DFT results

With GGA-PBE, we obtain for a MoPt2-type VPt2(1 0 0) slab (9.6 Å thick film) an E_vac − EF of 4.68 eV.
Calculations on rhombohedral ScZnAlO4 (R3m) with SevenNet-0 (machine-learned potential) yield a mean atomic volume of 11.1 Å^3/atom.
With GGA-PBEsol, we obtain for a nanosheet of ScGe2SbSe5 a lattice parameter along the a axis of 3.920 angstrom and a thickness t measured between outermost atomic centres of 12.96 angstrom.
Calculations on tetragonal ordered AlP0.8As0.2 (I-4) with GGA-PBE yield a lattice parameter along the a axis of 8.773 angstrom and a c-axis lattice parameter of 5.550 angstrom.
Calculations on a zinc-blende aluminium nitride(1 1 0) slab (9.3 Å thick film) with r2SCAN meta-GGA yield an E_surf of 2.52 J/m^2.
With DFT-LDA, we obtain for an orthorhombic Zr2Ti2VN5(0 1 0) slab (Imm2) (6.5 Å thick film) a net magnetic moment μ of 0.00 μ_B/atom.
With GGA-PBE, we obtain for a Zr dopant on a Ti site (site 1 of 2) in trigonal TiSi2C3 (P3m1) (on 1 of 8 sublattice sites) (remark: doubtful: it includes the strain energy of another functional's geometry) a substitution energy E_sub of 0.62 eV.
Calculations on a Ca dopant on a Cs site in cubic cesium hexabromoselenate(IV) (Cs2SeBr6) (Fm-3m) (on 1 of 8 sublattice sites) with GGA-PBEsol (remark: doubtful) yield a substitution energy E_sub of -0.31 eV.
Calculations on rutile VO2 (P42/mnm) with GGA-PBEsol yield a mean density of states in a window of roughly ±0.2 eV centred on EF of 0.503 states/eV per atom, a DOS spin polarization near EF of 83.03 % and a largest local spin magnetic moment μ_spin of 1.015 μB.
With GGA-PBE, we obtain for rock-salt YP (Fm-3m) a lattice parameter along the a axis of 5.666 angstrom, a ρ of 4.377 g/cm^3, a mean nearest-neighbour distance of 2.833 angstrom and an average distance between P and its 6 nearest neighbours of 2.833 angstrom. Experimentally, it has a = 5.661 Å (X-ray diffraction) and a density of 4.32 g/cm³ (X-ray).
With r2SCAN meta-GGA, we obtain for a neutral Br interstitial in vacancy-ordered double perovskite Rb2TeBr6 (Fm-3m) (36-atom cell) a displacement d_max of the most displaced host atom of 0.092 angstrom.
With GGA-PBE, we obtain for a trigonal AlWCN(11-20) slab (P3m1) (7.8 Å thick film) an E_surf of 1.67 J/m^2.
Calculations on a Mo dopant on a Cr site (6-fold site) in monoclinic dichromium pentafluoride (Cr2F5) (C2/c) (on 1 of 8 sublattice sites) with DFT-LDA yield a net spin magnetic moment per cell of 28 μB and a largest local spin magnetic moment μ_spin of 2.874 μB.
Calculations on the (10-10) surface of V2C (P-3m1) (9.9 Å film) with PET-OMat-S (machine-learned potential) yield an E_surf of 3.16 J/m^2.
With GGA-PBEsol, we obtain for orthorhombic SnGeSi4 (Imm2) a minimum optical phonon frequency ω_min at the Γ point (imaginary modes negative) of 71.69 cm⁻¹.
Calculations on a neutral Zr vacancy in cubic barium zirconium oxide (Pm-3m) (calculated in a cell of 40 atoms) with GGA-PBE (remark: doubtful: the moment doesn't fit the electron count, so bands are partly filled on this k-mesh) yield a net spin magnetic moment per cell of 3.009 μB and a largest local spin magnetic moment μ_spin of 0.412 μB.